Computed values

crystal	space group	case	experiment	theory	remark	result
HfNb2TiO8	Pm, no. 6	+1.2% uniaxial strain along [100]	-	DFT-PBEsol	-	density of states within about 0.4 eV of the Fermi level 0.452 states/eV per atom; energy relative to the unstrained cell 0.613 meV/atom; uniaxial stress, positive in tension 1.595 GPa
HgZnSSe	P3m1, no. 156	+0.8% biaxial strain in the (0001) plane	-	DFT-PBEsol	-	lattice constant a 4.076 Å; lattice constant c 13.41 Å; density 6.487 g/cm³; mean distance to the nearest neighbour 2.454 Å; shortest distance from Hg to its first shell of neighbours 2.518 Å; longest distance from Hg to its first shell of neighbours 2.629 Å
Mg4ZnO5	R-3m, no. 166	-3% biaxial strain in the (10-10) plane	-	rigid-ion Morse (force field)	-	volume 9.1 Å³/atom
manganese disulphide	Pa-3, no. 205	-	MnS2 (hauerite, Pa-3): formation enthalpy = -223.8 kJ/mol (298 K)	DFT-PBEsol	doubtful: it includes the strain energy of another functional's geometry	formation energy -0.60 eV/atom
β-manganese(IV) oxide	P42/mnm, no. 136	-2.4% biaxial strain in the (001) plane	-	MACE-MPA-0 (machine-learned potential)	-	energy relative to the unstrained cell 10.59 meV/atom; mean in-plane stress, positive in tension -7.764 GPa
α-CdSO4	Pmn21	-	-	PW91	doubtful	hole mass (harmonic mean over directions) 6.438 m_e
InAlSb2	Pmn21, no. 31	-	-	RPBE+D3	-	calculated band gap 0.40 eV
Zn5S3Se2	R3m, no. 160	-2.4% uniaxial strain along [1-100]	-	PBE+D3	-	calculated band gap 1.87 eV
cubic ZnIn2S4	Fd-3m	-	volume = 21.21 Å³/atom (diffraction)	MACE-MPA-0 (machine-learned potential)	-	volume 22.0 Å³/atom
CaSrSn2O6	Pmm2, no. 25	-	-	DFT-PBE	-	lowest optical phonon at the zone centre (negative if imaginary) 58.07 cm⁻¹
delafossite copper indium oxide	R-3m, no. 166	+2.25% biaxial strain in the (0001) plane	-	DFT-r2SCAN	-	lowest optical phonon at the zone centre (negative if imaginary) 127.2 cm⁻¹
rock salt silver monochloride	-	+0.75% uniaxial strain along [110]	-	DFT (LDA)	-	energy relative to the unstrained cell 0.051 meV/atom; uniaxial stress, positive in tension 0.091 GPa